rhombohedral LiHg3O2 [R-3m, #166] / r2SCAN+rVV10 / calculated bandgap energy: 0.0 eV
orthorhombic RbMn2F7 [Cmmm, #65] / PBE+U / net spin moment: 0.0 μB/atom
trigonal CrNiSe2 [P-3m1, #164], pressure: 7.5 GPa / DFT-PBEsol / change in cell volume: -5.932 %
tetragonal K2SrH2Br2 [P4/mmm, #123], pressure: 8 GPa / PBEsol+D3 / calculated direct gap Eg,dir: 2.379 eV
cubic Co4AlSiO8 [F-43m, #216], +2.4% uniaxial deformation along [111] / DFT (r2SCAN) (remark: doubtful: the cells may be in different spin or electronic states, so their differences needn't come from the stated change) / DOS within ~0.4 eV of EF: 0.303 states/eV per atom / spin polarization around the Fermi energy: -99.72 % / largest single-site spin moment (m_max): 2.740 Bohr magnetons
CuAu-ordered GaAlN2, strained +1.5% in shear between [110] and [001] / DFT-PBEsol / lowest zone-centre optic mode frequency (negative when imaginary): 251.4 cm⁻¹ / relative permittivity εr (electronic contribution, averaged over directions): 5.188; vs expt.: Al0.5Ga0.5N (alloy, P63mc): electronic permittivity 4.4 (film, in the basal plane, infrared ellipsometry)
Mg2CdZn3O6 [Cm], -2.25% uniaxial strain along [001] / DFT (r2SCAN) / unit-cell parameter a: 12.10 Å / cell parameter along the b axis: 3.328 Å / unit-cell parameter c: 7.614 Å / ρ: 5.058 g/cm3 / average distance from each atom to its closest neighbor: 1.979 Å / distance from cadmium to the closest atom in its first coordination shell: 2.153 Å
monoclinic Sc7InN8 [C2/m, #12], +1.5% uniaxial deformation along [010] / DFT (LDA) / average electron effective mass: 0.28 m0
hexagonal Na6SbBi [P-6m2, #187], +1% uniaxial deformation along [0001] / DFT (LDA) / V/N: 28 Å^3/atom
hexagonal niobium phosphide (NbP) [P-6m2, #187], -0.75% biaxial strain parallel to (0001) / PET-MAD-S 1.6 (machine-learned potential) / V/N: 16 Å^3/atom
TaRuN [P4/nmm] / DFT-PBEsol (remark: without LO-TO splitting) / highest phonon wavenumber at q = 0 (without LO–TO splitting): 580 cm⁻¹
orthorhombic Sn2S3Se [Imm2, #44] / DFT (r2SCAN) / unit-cell parameter a: 7.425 Å / cell parameter along the b axis: 7.526 Å / unit-cell parameter c: 10.54 Å / ρ: 4.651 g/cm3 / average distance from each atom to its closest neighbor: 2.600 Å / distance from tin to the closest atom in its first coordination shell: 2.576 Å
trigonal TaNbC [P3m1, #156], -1.2% uniaxial deformation along [1-100] / DFT-PBE / unit-cell parameter a: 3.104 Å / unit-cell parameter c: 24.95 Å / ρ: 11.31 g/cm3 / average distance from each atom to its closest neighbor: 2.183 Å / distance from niobium to the closest atom in its first coordination shell: 2.182 Å / first-shell Nb bond distance (max.): 2.203 Å
orthorhombic LGSe (LiGaSe2) [Ima2, #46] / DFT-PBEsol / B0: 39 GPa
ReLi2Cl6 [R-3] / rVV10 (remark: not the ground state) / C33: 55.29 GPa / C44: 11.58 GPa / largest single-site spin moment (m_max): 1.772 Bohr magnetons / Poisson's ratio (Voigt–Reuss–Hill average): 0.300
trigonal Ga3AlN4 [P3m1, #156], -2.25% uniaxial deformation along [0001] / GFN1-xTB (tight binding) / V/N: 13 Å^3/atom
monoclinic SbNb2AsO10 [Pm, #6], +3.6% biaxial strain parallel to (001), zero out-of-plane strain / DFT-PBE (remark: doubtful) / DOS within ~0.4 eV of EF: 0.147 states/eV per atom
hexagonal TaNbC2 [P-6m2, #187], pressure: 5 GPa / DFT (r2SCAN) / DOS within ~0.2 eV of EF: 0.416 states/eV per atom / mean Fermi velocity ⟨vF⟩: 6.343 10⁵ m/s
orthorhombic zirconium silicate (ZrSiO4) [Cmmm, #65] / SevenNet-l3i5 (machine-learned potential) / Hill shear modulus: 120.2 GPa / E_Hill: 310.1 GPa; vs expt.: ZrSiO4 (phase not stated): shear modulus 109 GPa (isotropic average), Young's modulus 195 GPa (298 K)
orthorhombic lanthanum lutetium oxide (LaLuO3) [Pnma, #62] / DFT-PBE / average electron effective mass: 2.27 m0
trigonal Ge3C [P3m1, #156], strained +1.5% in shear between [1-100] and [0001] / PET-MAD-S 1.6 (machine-learned potential) / E_strained − E_unstrained: 0.633 meV per atom / tangential stress: 0.822 GPa
InAl4BN6 [Cm], at 3 GPa / GLLB-SC / calculated bandgap energy: 3.9 eV
In2GaSe3, two-dimensional structure, uniaxially strained by +1% along a shortest lattice vector / HSE06@PBE / calculated bandgap energy: 2.3 eV
trigonal CdHgSTe [P3m1, #156] / DFT-PBEsol / lowest zone-centre optic mode frequency (negative when imaginary): 21.69 cm⁻¹